## Ga4B3As7 (space group R3m), -1% biaxial strain in the (0001) plane
GW (G0W0 from r2SCAN) results
theoretical E_g (direct): 1.087 eV

## cesium hexabromotantalate(V) (space group R-3)
HSE06 hybrid DFT results
theoretical E_g (direct): 2.693 eV

## α-cristobalite silicon(IV) oxide (space group P41212), +4.5% shear strain between [001] and [110]
DD-RSH-CAM results
theoretical E_g (direct): 10.73 eV
observed: unstrained SiO2 (P42/mnm): optical gap = 8.75 eV (single crystal, 290 K, optical absorption threshold)

## Ga4Al3InAs6Sb2 (space group Cm), +2.4% uniaxial strain along [100], other dimensions held
SCAN+rVV10 results
theoretical E_g (direct): 0.371 eV

## C16H30Si2 (space group P-1), at 1 GPa
TASK results
theoretical E_g (direct): 4.243 eV

## In4Ga3As4Sb3 (space group R3m), +1% biaxial strain in the (0001) plane
r2SCAN meta-GGA results
remark: doubtful: the gap is so narrow that the bands may be crossed or inverted
theoretical E_g (direct): 0.039 eV

## C12H16CdN2O8 (space group C2/m), at 4.5 GPa
mBEEF results
theoretical E_g (direct): 3.619 eV

## NaCaHfNbO6 (space group F-43m), on the lattice of NaSrHfNbO6
HSE06@PBE results
theoretical E_g (direct): 4.409 eV

## hafnium germanate (space group I-4m2)
GW (G0W0 from PBE) results
theoretical E_g (direct): 5.393 eV

## SnHf4S9Se (space group P3m1), at 6 GPa
MS2 results
theoretical E_g (direct): 1.492 eV

## ZnCa2NSb (space group P21/m), +0.5% biaxial strain in the (100) plane
HSE06 hybrid DFT results
theoretical E_g (direct): 1.477 eV
energy relative to the unstrained structure: 0.662 meV per atom
mean in-plane normal stress in the tension-positive convention: 0.534 GPa

## C7H3F2N (space group P21/m), at 2 GPa
r2SCAN+D3(BJ) results
theoretical E_g (direct): 3.425 eV